According to r²SCAN+U, NaNi3O6 (C2/m) has an energy of formation of -1.04 eV per atom. At the r2SCAN level, Tm3Cu3In3N (P-6) shows a volume of 18.8 Å³ per atom. According to r2SCAN, samarium fluoride (SmF3) (P-3c1) has an energy of formation of -4.48 eV per atom. In experiments on SmF3 (phase not stated), the formation enthalpy is -405 kcal/mol (298 K). According to r2SCAN, the full-Heusler Ni2ZrGa (110) surface (spin-paired calculation) has a surface energy of 1.66 J/m². At the r²SCAN+D4 level, γ-gallium selenide shows a volume of 24.6 Å³ per atom. When GaSe (P63/mmc) is measured, the volume is 24.24 Å³/atom (diffraction). At the r²SCAN+rVV10 level, BaPtZn (P4/nmm) shows an energy of formation of -0.67 eV per atom. According to r2SCAN, SrPbTi2O6 (R3) has a net moment of 0.00 μB per atom. At the r2SCAN level, Tl2Zn3S4 (P-4m2) shows a calculated band gap of 1.35 eV. According to r2SCAN, NpNiBN (P4/nmm) has a volume of 11.6 Å³ per atom. At the r²SCAN+rVV10 level, ThSiTe (I4/mmm) shows an energy of formation of -1.02 eV per atom. At the r²SCAN+rVV10 level, ScRu2Sb (Fm-3m) shows a density of 9.68 g/cm³, an energy above competing phases of -109 meV/atom, a cohesive energy of 5.77 eV/atom and a states at Fermi level of 0.04 per eV per atom. At the HSE06 level, Sr3Sn2O7 (I4/mmm) shows a calculated band gap of 3.91 eV. At the r²SCAN+rVV10 level, NaSr4N2I3 (R-3m) shows a calculated band gap of 2.27 eV. According to r2SCAN, Ag3NbS4 (P-43m) has an energy of the cheapest swap of two unlike atoms of 3.39 eV. According to a hybrid's calculation of manganese's light (HSE06 ΔSCF on r²SCAN+U's structure, scaled to measurement), pyrochlore Y2Ti2O7 (Fd-3m) has an energy of Mn⁴⁺'s ²E line of 1.87 eV. According to the learned potential PET-MAD (on structures that it relaxed and DFT didn't), TlY2CuSe4 (R3m) (ion: Cu, by: vacancy) has a migration barrier for Cu by vacancies, by a learned potential of 0.47 eV.